Simulation summary

crystal; space group; case; experiment; theory; remark; result
pentavanadium trisilicide; I4/mcm; spin-orbit: if heavy; -; linear response in r2SCAN; -; electron-phonon coupling constant λ 0.37
CaTl₂O₂; P-3m1; -; -; r2SCAN; -; formation energy -1.71 eV per atom
delafossite CuTaN2; R-3m; -; optical gap 1.5 eV (powder, diffuse reflectance); HSE06; -; theoretical bandgap 1.52 eV
TiAlBeO₄; Pnma; -; -; harmonic phonons (r2SCAN+U, with PBEsol+U's Born charges); -; "softest zone-centre optic mode frequency (r²SCAN+U, negative when imaginary) -815 cm-1; highest zone-centre mode frequency from r²SCAN+U, neglecting LO–TO splitting 929 cm-1; minimum phonon frequency over cell-doubling q-points calculated with r2SCAN+U (negative values indicate imaginary modes) -695 cm-1; largest imaginary phonon frequency (r2SCAN+U, reported as negative, 0 if none) -815 cm-1; maximum phonon frequency (r2SCAN+U) 1022 cm-1"
CdCuGe₃As₅; P1; temperature: 300; -; Boltzmann equation in PET-MAD, on a structure that the potential relaxed and DFT didn't; -; "average lattice thermal conductivity at 300 K from the Boltzmann transport equation with a machine-learned potential 7.79 W m⁻¹ K⁻¹; MLIP-BTE lattice thermal conductivity κL in the best-conducting direction at 300 K 8.01 W m⁻¹ K⁻¹; LTC in the most thermally resistive direction at 300 K from the phonon Boltzmann equation with MLIP force constants 7.41 W m⁻¹ K⁻¹; lattice thermal conductivity anisotropy ratio κ_max/κ_min at 300 K (BTE, machine-learned potential) 1.08; κL,avg (300 K, isotopically pure, BTE, MLIP) 7.89 W m⁻¹ K⁻¹; mean ratio of phonon linewidth to phonon frequency at 300 K from the Boltzmann equation with MLIP force constants 1.06 %"
La₂O₄; C2/m; -; -; r2SCAN; -; "calculated density 6.10 g/cm^3; energy above the lowest-energy combination of other phases -67 meV per atom; crystal binding energy relative to isolated atoms 6.35 eV per atom"
Ir4Si3Sb; Cmc21; -; -; a learned potential, on a structure that the potential relaxed and DFT didn't; -; "mean atomic volume of the structure optimised with a machine-learned potential and not with DFT 15.17 Å³/atom; MLIP formation energy (MLIP-relaxed structure, no DFT relaxation) -0.553 eV per atom; ML-potential decomposition energy (negative if stable, structure relaxed by the potential and not by DFT) 48 meV per atom"
Nb₁₂Ta₆Bi₄O₁₃; P4/mmm; gap: HSE06; -; PBEsol, with independent particles; -; "thickness needed to block 193 nm light to OD 3 51 nm; refractive index n of the film at 193 nm 1.47; Im(ñ) of the film at 193 nm 2.15"
scandium niobate; P2₁; -; ScNbO4 (monoclinic wolframite-type, P2/c): band gap 4.8 eV (powder, UV-vis diffuse reflectance); HSE06; -; theoretical bandgap 3.88 eV
Ac2CrO6; C2/c; -; -; r2SCAN+U; -; formation energy -3.02 eV per atom
AlY₃Po₆; Cmc2₁; temperature: 300; -; derived from AMSET without the carriers' screening of phonons (r2SCAN's bands fitted to HSE06's, with spin-orbit coupling), and from the phonons' Boltzmann equation (r2SCAN); -; peak p-type ZT at 900 K with the lattice thermal conductivity scaled from 300 K 1.38
Cu2MgGeO4; C2/m; temperature: 300; -; r2SCAN; -; phonon thermal conductivity along the c axis at 300 K from r2SCAN Boltzmann transport calculations 15.75 W m⁻¹ K⁻¹
Ta₂B₂C; R-3m; -; -; r2SCAN; -; incompressibility 328 GPa
ZnSi7P2; I-4m2; -; -; HSE06; -; net spin moment 0.00 μB per atom
Lu2Pt2BiSb; I-42d; -; -; r2SCAN+rVV10; -; incompressibility 113 GPa
V₂AlBaLiSi₃O₁₂; P2₁; -; -; r2SCAN+U; -; formation energy -3.00 eV per atom
ferric arsenate; P2/c; -; FeAsO4 (monoclinic, P21/c): density 4.32 g/cm³ (single crystal, specific gravity); r2SCAN+U; -; calculated density 5.56 g/cm^3
TaHf₂O₂N₃; Cmcm; -; -; r2SCAN; -; incompressibility 216 GPa
WB; P-6m2; -; "WB (phase not stated): density 16 g/cm³ (tetragonal); WB (tetragonal, I41/amd): cohesive energy 7.73 eV per atom (atomization energy from thermochemical data at 298 K)"; r2SCAN; -; "calculated density 14.16 g/cm^3; energy above the lowest-energy combination of other phases 505 meV per atom; crystal binding energy relative to isolated atoms 6.95 eV per atom; DOS(EF) 0.83 per eV per atom"
NiCoSc₂; Fm-3m; -; -; r2SCAN+rVV10; -; incompressibility 109 GPa
LaBa₂As₂I; P-3m1; (01-12) facet; -; r2SCAN; -; γ_surf 0.38 J/m²
Heusler SnZrRu₂; -; temperature: 300, mass of: Zr, mass: 47.9; -; Boltzmann equation in r2SCAN+rVV10, with Zr's mass set to 47.9; without scattering by electrons; "orientation-averaged phonon thermal conductivity at 300 K from the Boltzmann transport equation using r²SCAN and a modified mass for one element 22.64 W m⁻¹ K⁻¹; phonon thermal conductivity κph in the highest-κ direction at 300 K, from the Boltzmann equation with r2SCAN and a modified mass for one element 22.64 W m⁻¹ K⁻¹; lowest directional κL at 300 K (r2SCAN, phonon BTE, mass of one element altered) 22.64 W m⁻¹ K⁻¹; κ_lat anisotropy ratio (max/min) at 300 K from the r2SCAN phonon BTE with mass substitution on a single element 1.00; direction-averaged κL at 300 K without isotope scattering (r2SCAN phonon BTE, modified atomic mass for one element) 26.81 W m⁻¹ K⁻¹; lattice thermal conductivity along the a axis at 300 K from the Boltzmann transport equation in r2SCAN with the atomic mass of one element changed 22.64 W m⁻¹ K⁻¹"
Al₂LiPS₂; I-4m2; -; -; first-order quasi-harmonic phonons in HSE06 (with r2SCAN's k-mesh correction); -; maximum linear thermal expansion coefficient over all directions at 300 K (HSE06) 14.2 ppm/°C
Re₂TaTi; R-3m; (11-26) facet; -; r2SCAN; -; γ_surf 3.59 J/m²
Cu2GeSe3; Pnma; -; Cu2GeSe3 (monoclinic): band gap 0.78 eV; HSE06; -; theoretical bandgap 0.84 eV
PbSr₃Te₄; R-3m; temperature: 600, bands: hse06, doping: 21; -; r2SCAN's bands fitted to HSE06's (with spin-orbit coupling); -; band gap Eg used in the calculation (HSE06 including spin–orbit interaction, overlap counted as negative) 1.54 eV
In3S4; C2/m; -; -; r2SCAN; -; "calculated density 4.70 g/cm^3; crystal binding energy relative to isolated atoms 3.43 eV per atom"
HfTa4WN6; P3; -; -; r2SCAN; -; "calculated density 14.24 g/cm^3; energy above the lowest-energy combination of other phases 108 meV per atom; crystal binding energy relative to isolated atoms 7.47 eV per atom; DOS(EF) 0.08 per eV per atom"
Pb2TeF2; I4/mmm; -; -; r2SCANh; -; "theoretical lowest direct bandgap 1.74 eV; calculated density 8.52 g/cm^3; energy above the lowest-energy combination of other phases 75 meV per atom"
YLuKSbO₆; C2; -; -; r2SCAN; -; "calculated density 5.43 g/cm^3; energy above the lowest-energy combination of other phases 72 meV per atom; crystal binding energy relative to isolated atoms 5.66 eV per atom"
Nb₄Ti₅Cu₂O₂₁; C2; -; -; HSE06; -; optical dielectric constant 4.87
W₄Zn₄Li₂SiO₁₆F₆; C2/m; -; -; r2SCANh; without LO-TO splitting; highest phonon wavenumber at q = 0 (without LO–TO splitting) 941 cm-1